Calculated properties

GFN1-xTB (tight binding) run on alpha-Ti in P63/mmc finished: Debye temperature from elastic constants = 455.0 K [measured: Debye temperature 415 K (α, A3)]
PBEsol run on Lu2Si2O7 in P21/m finished: Debye temperature from elastic constants = 464.2 K
PET-OMat-S+D3(BJ) (machine-learned potential) run on Cs1 F1 in F-43m finished: Debye temperature from elastic constants = 77.84 K [measured: Cs1 F1 (Fm-3m): Debye temperature 245 K]
MACE-MPA-0 (machine-learned potential) run on Ag1 F3 Mn1 in Pm-3m (remark: not the ground state) finished: Debye temperature from elastic constants = 276.0 K
PBE run on CdO in F-43m finished: Debye temperature from elastic constants = 226.8 K [measured: CdO (NaCl structure, Fm-3m): Debye temperature 255 K (diffraction, neutral-atom scattering factors, X-ray Debye-Waller factors)]
PBEsol run on full-Heusler MnCo2Si finished: Debye temperature from elastic constants = 591.3 K [measured: Debye temperature 520 K (calorimetric, low-temperature specific heat)]
GFN1-xTB (tight binding) run on C3 Ge1 Si3 Sn1 in P3m1 finished: Debye temperature from elastic constants = 496.0 K
PBEsol run on RuSe2 in Pnnm finished: Debye temperature from elastic constants = 419.9 K
PBE run on Sn in P63/mmc finished: Debye temperature from elastic constants = 198.6 K [measured: Sn (I41/amd): Debye temperature 196 K (calorimetric)]
rev-vdW-DF2 run on ordered Sc0.5Ga0.5N in R-3m finished: Debye temperature from elastic constants = 631.2 K
PBEsol run on ordered Sc0.5Al0.5N in P-4m2 finished: Debye temperature from elastic constants = 601.2 K
PBEsol run on Pb2HfTiO6 in R3m finished: Debye temperature from elastic constants = 310.5 K
PBEsol run on As1 Ga1 In2 N2 in Imm2 (remark: doubtful) finished: Debye temperature from elastic constants = 350.1 K
vdW-DF run on HfZrN2 in P4/mmm finished: Debye temperature from elastic constants = 533.2 K
BLYP run on Co1 Pd3 in Pm-3m finished: Debye temperature from elastic constants = 285.0 K
rev-vdW-DF2 run on In2 Te5 in I4/m finished: Debye temperature from elastic constants = 160.2 K